Computed values

According to r²SCAN, tetragonal CuRu₂Sc₃ [P4/mmm, tetragonal] (cell parameters taken from Ti₃Ru₂Cu) has a mean density of states in a window of roughly ±0.2 eV centred on EF of 0.509 states/eV per atom, a ħω_p (directional average) of 5.508 eV, an in-plane Drude plasma frequency of 5.259 eV, a c-axis Drude plasma frequency of 5.976 eV, a ρ × λ (directional average) of 10.28 10⁻¹⁶ Ω m² and a bulk resistivity × MFP, basal plane of 10.95 10⁻¹⁶ Ω m². According to r2SCAN+rVV10, tetragonal InBN₂ [P4̄m2, tetragonal] ((110) biaxial strain, ε = -0.75%) has an atomic volume of 9.9 A^3/atom. According to GGA-PBEsol, monoclinic MgBaB₂O₅ [C2, monoclinic] has a lowest ω_opt(Γ) (< 0 if imaginary) of 105.9 cm⁻¹, an orientationally averaged electronic relative permittivity εr,∞ of 2.901 and a n_avg (long-wavelength limit, mean over directions) of 1.703. According to HSE, monoclinic SnHgCu₂S₂Se₂ [C2, monoclinic] has an electron band mass of 0.08 m₀. When ZnSe (F-43m) is measured, the volume is 22.55 Å³/atom (diffraction). At the OFR2 level, ZnSe [P42/mnm] shows an atomic volume of 23.4 A^3/atom. According to HSE, monoclinic Tl₃YAc₂Te₆ [C2/m, monoclinic] ((010) biaxial strain, ε = +2%) has an atomic volume of 39.8 A^3/atom. When WZnO4 (P2/c) is measured, the static permittivity is 16.6. According to GGA-PBEsol, tetragonal WZnO₄ [I4₁/a, tetragonal] has a low-frequency dielectric constant of 29.5. According to revTPSS, rhombohedral NiRh₃Mg₄ [R3̄m, rhombohedral] has a formation energy of -0.30 eV/atom. According to optPBE-vdW, tetragonal AlCuPt₂ [P4/mmm, tetragonal] has a mean density of states in a window of roughly ±0.2 eV centred on EF of 0.200 states/eV per atom and an average electron speed at the Fermi level of 5.761 10⁵ m/s. At the r2SCAN+SOC level, trigonal KNa₂At₃ [P3̄m1, trigonal] shows an electron band mass of 0.22 m₀. According to r²SCAN, trigonal NbWC [P3̄m1, trigonal] has a phonon-limited basal-plane resistivity at 300 K of 17.04 μΩ·cm, a c-axis ρe-ph at 300 K of 15.51 μΩ·cm, an electron-phonon mass enhancement parameter λ of 0.441 and an electron mean free path at 300 K of 7.131 nm. According to HSE, B4N2PAs [P3m1] (+2.25% shear strain between [11-20] and [0001]) (remark: doubtful) has a calculated energy gap of 0.36 eV.